TaGaAs (tantalum gallium arsenide) in C2, no. 5 by MACE-MPA-0 (machine-learned potential) → bulk modulus 200 GPa
rocksalt scandium nitride by PET-OMAD-S+D3(BJ) (machine-learned potential) → bulk modulus 205 GPa; vs experimental value: bulk modulus = 221 GPa (powder, synchrotron XRD in a diamond anvil cell to 53.9 GPa)
AuCu3-type LaPb$_{3}$ by r2SCAN → bulk modulus 52 GPa
AlVC$_{2}$ (aluminum vanadium carbide) in P6$_{3}$mc, no. 186 by PET-OMat-S (machine-learned potential) → bulk modulus 157 GPa
Gd8O8Se3S in P-3m1 by SevenNet-l3i5 (machine-learned potential) → bulk modulus 103 GPa
Rb4WSeO6 in P3 by PET-OMat-S+D3(BJ) (machine-learned potential) → bulk modulus 23 GPa
galena (lead sulfide) by r2SCAN → bulk modulus 60 GPa; vs experimental value: bulk modulus = 58.6 GPa (295 K, Voigt-Reuss-Hill average of measured elastic constants)
ordered Sn$_{0.25}$Ge$_{0.125}$Si$_{0.625}$ in R3m, no. 160 by PBE → bulk modulus 64 GPa